Simulation summary

MoSe2 in P-6m2, at 2 GPa by r2SCAN+rVV10 => onset of strong absorption (10 per μm) 1.785 eV, reflectance at 589 nm 43.72 %, refractive index at 589 nm 4.752, extinction coefficient at 589 nm 0.830, refractive index at 193 nm 1.445, extinction coefficient at 193 nm 2.325 [measured: MoSe2 (P63/mmc) at ambient pressure: refractive index = 4.22]
Li2SnGeS4 in Cm, -1.5% biaxial strain in the (100) plane, other dimensions held by r2SCAN (remark: doubtful) => mean electron mass 0.52 electron masses
NbMnFe in Imma, +2% uniaxial strain along [100] by PBEsol => volume 13 Å³ per atom
Pd2AuIn in P4/mmm by HSE06 => density of states within about 0.2 eV of the Fermi level 0.161 states/eV per atom, mean Fermi velocity 7.545 10⁵ m/s
Lu$_{5}$Se$_{4}$P in I4/mmm by WC (remark: doubtful: it includes the strain energy of another functional's geometry) => energy of formation -1.7 eV per atom
Al$_{3}$VO$_{7}$ in R3m by GW (G0W0 from r2SCAN) => calculated smallest direct gap 6.305 eV
NiAgCu$_{6}$ in Pmm2 by r2SCAN => density of states within about 0.2 eV of the Fermi level 0.381 states/eV per atom
zincblende AlAs, -1% biaxial strain in the (001) plane by AM05 => volume 23 Å³ per atom [measured: unstrained AlAs (F-43m): volume = 22.67 Å³/atom (diffraction)]
Sn$_{3}$PbO$_{8}$ in Pm, -2% biaxial strain in the (001) plane by r2SCAN => longest distance from Sn to its first shell of neighbours 2.719 Å, strain normal to the (001) plane 5.126 %
Rh3Te2 in R32 by mBEEF => volume 20 Å³ per atom [measured: Rh3Te2 (Cmcm): volume = 17.70 Å³/atom (diffraction)]
scheelite LuNbO$_{4}$, +2.4% biaxial strain in the (001) plane by PBEsol => mean electron mass 2.04 electron masses
MnAg8Cu2 in C2/m by HSE06 => density of states within about 0.4 eV of the Fermi level 0.246 states/eV per atom, spin polarisation near the Fermi level -5.97 %, largest spin moment on one atom 4.602 μB
NbRu4Ge3 in I4/mmm by GAM => volume 14 Å³ per atom
TiAu$_{2}$In in P4/mmm by SevenNet-l3i5 (machine-learned potential) (remark: doubtful: it relaxed to a cell whose proportions differ from the given one's by over 8%) => volume 19 Å³ per atom [measured: TiAu2In (Fm-3m): volume = 17.38 Å³/atom (diffraction)]
Sc$_{2}$V$_{2}$AsP$_{3}$O$_{16}$ in Cm, spins ferromagnetic by HSE06 => calculated band gap 3.4 eV
Mn$_{4}$FePtCo$_{4}$ in P4mm by MACE-MPA-0 (machine-learned potential) => lowest optical phonon at the zone centre (negative if imaginary) 69.34 cm⁻¹